Crystal  Space group  System  experiment  Functional  Remark  Result
Y-Sc-Au-Ga compound YScAu₂Ga₂  C2/m  -  -  BLYP  -  density of states within about 0.4 eV of the Fermi energy 0.520 states/eV per atom
ZnCoP2O7  P1  -  -  GGA-PBEsol  without LO-TO splitting  ω_max(Γ) 1102 cm-1
Lu6WS12  R-3  -  -  GGA-PBEsol  -  electron band mass 0.63 m_e
Ta3Ga2B2  Immm  -  -  vdW-DF-cx  -  V/N 13.1 Å³ per atom
BiSeBr (bismuth selenobromide)  P6₃mc  +0.75% biaxial strain parallel to (0001)  -  r2SCAN+D3(BJ)  -  strain energy Es 0.728 meV/atom; avg. in-plane stress (+ = tension) 0.486 GPa
Mg4AsPN6  Cm  -  -  rMGGAC  -  electron band mass 0.34 m_e
magnesium cadmium zinc sulfide (MgCdZnS₃)  R3m  -  -  GGA-PBEsol  -  lowest ω_opt(Γ) (< 0 if imaginary) 43.68 cm-1
MnB₂ (manganese diboride)  Cmmm  -  MnB2 (P6/mmm): volume 7.92 Å³/atom (diffraction)  HISS  not the ground state; doubtful: it relaxed to a cell whose proportions differ from the given one's by over 8%  V/N 9.1 Å³ per atom